PBEsol gives B1 BaO(110) (9.9 Å film) an ionization energy of 2.69 eV. Experiment gives BaO (Fm-3m) an ionisation energy of 5 eV (photoemission threshold). r²SCAN predicts that AlGa2As2Sb(100) in I-4m2 (8.4 Å film) has an ionization energy of 5.02 eV. PBE gives the (110) surface of diamond cubic Si in Fd-3m (17.4 Å film, hydrogen-capped) an ionization energy of 4.65 eV. PBEsol predicts that Ge5SSe2Te2(010) in Cm (4.0 Å film) has an ionization energy of 4.92 eV. PBEsol gives SnSi2O6(001) in C2/c (10.2 Å film) an ionization energy of 7.31 eV. rev-vdW-DF2 gives a 2D form of alpha-GeSe in Pnma (2 layers) an ionization energy of 4.70 eV. Experimentally, GeSe (orthorhombic (GeS-type, Pnma)) has an ionisation energy of 5.47 eV (photoemission). PBEsol predicts that Ag2GeO3(100) in Pmmn (6.1 Å film) has an ionization energy of 5.43 eV. PBEsol gives the (010) surface of alpha-SnS in Pnma (6.0 Å film) an ionization energy of 5.25 eV. When SnS (Pnma) is measured, the ionisation energy is 4.71 eV (single crystal, 300 K, XPS). optB88-vdW predicts that a neutral N vacancy defect (VN) in a sheet of BN (under +1.6% of biaxial strain in its plane, 32-atom cell) has an ionization energy of 3.23 eV. PBEsol gives SnZnO3(001) in C2/m (7.5 Å film) an ionization energy of 7.75 eV. r²SCAN gives the (0001) surface of LuOF in R-3m (18.6 Å film) an ionization energy of 6.76 eV. PBEsol gives AlGaNAs(11-20) in R3m (5.4 Å film) an ionization energy of 5.03 eV.